Calculated properties

* LiScO2 [I-42d]: HSE06 calculated Eg^dir 6.581 eV
* CuPt-ordered InGaP2 [R3m], (10-10) biaxial strain, ε = +1%: HSE06 calculated Eg^dir 1.383 eV [observed: unstrained InGaP2 (R3m): band gap = 1.8 eV (spontaneously ordered sample, approximate value)]
* AlBN2 [Pmn2_1], pressure: 8 GPa: r2SCAN calculated Eg^dir 5.248 eV
* Sc2InN3 [I4/mmm], pressure: 5 GPa: revPBE0 calculated Eg^dir 2.377 eV
* BaBe2P2 [I4/mmm]: HSE12 calculated Eg^dir 1.173 eV
* NaSc2BiO6 [R3], pressure: 16 GPa: WC calculated Eg^dir 2.404 eV
* ilmenite-type ZnGeO3 [R-3], -1.5% biaxial strain in the (11-20) plane: r2SCAN+D3(BJ) calculated Eg^dir 3.440 eV
* Mg3ZnO4 [P-6m2], +3% uniaxial strain along [11-20]: r2SCAN calculated Eg^dir 3.232 eV
* MgHgSn2As3P [P1], (001) biaxial strain, ε = +0.75%: HSE06 calculated Eg^dir 0.619 eV, total energy per atom referenced to zero strain 0.696 meV/atom, average in-plane stress (tensile positive) 0.555 GPa
* Ga2Te3 [Cc]: HSE06 calculated Eg^dir 1.456 eV
* delta-GaSe, +2% [11-20] uniaxial strain: evGW0@r2SCAN calculated Eg^dir 2.010 eV [observed: GaSe (P63mc): band gap = 2.3 eV (film, 3 layers, 77 K, scanning tunnelling spectroscopy)]
* In2Ga2SSe3 [Pm], (001) biaxial strain, ε = -3%: HSE06+D3(BJ) calculated Eg^dir 1.913 eV, total energy per atom referenced to zero strain 15.93 meV/atom, average in-plane stress (tensile positive) -3.562 GPa
* BiMoN3 [Cmcm], -3% biaxial strain in the (001) plane: HSE06 calculated Eg^dir 1.806 eV, total energy per atom referenced to zero strain 19.78 meV/atom, average in-plane stress (tensile positive) -8.139 GPa
* RbCs2NbO4 [I-42m]: HSE06 calculated Eg^dir 4.769 eV
* AgHg2GaSe3S [Cm]: M06-2X calculated Eg^dir 3.292 eV
* In5P2As3 [Cm], pressure: 6 GPa: SCAN+rVV10 calculated Eg^dir 0.685 eV [observed: In5P2As3 (alloy, F-43m): band gap = 0.79 eV (film, 77 K, photoluminescence)]
* rhombohedral MoS2, shear strain of +3.6% between the [1-100] and [0001] directions: RS-DDH calculated Eg^dir 2.208 eV
* SiO2 [P21/c], +0.75% biaxial strain in the (100) plane: HSE06 calculated Eg^dir 7.473 eV [observed: unstrained SiO2 (P42/mnm): optical gap = 8.75 eV (single crystal, 290 K, optical absorption threshold)]
* half-Heusler TiIrAs, (001) biaxial strain, ε = -1%: PBE0 calculated Eg^dir 2.278 eV
* CsAgMgTe2 [I-4m2], +3% [100] uniaxial strain: B3LYP calculated Eg^dir 2.815 eV
* CdSiN2 [I-42d]: HSE06 calculated Eg^dir 3.613 eV
* Sb3AsO4F4 [P1]: DD-RSH-CAM calculated Eg^dir 6.104 eV
* AgCuCdSnTe4 [I-4]: HSE06 calculated Eg^dir 0.578 eV
* Zr4PdPt3Ge4 [P-43m]: DD-r2SCANH calculated Eg^dir 1.331 eV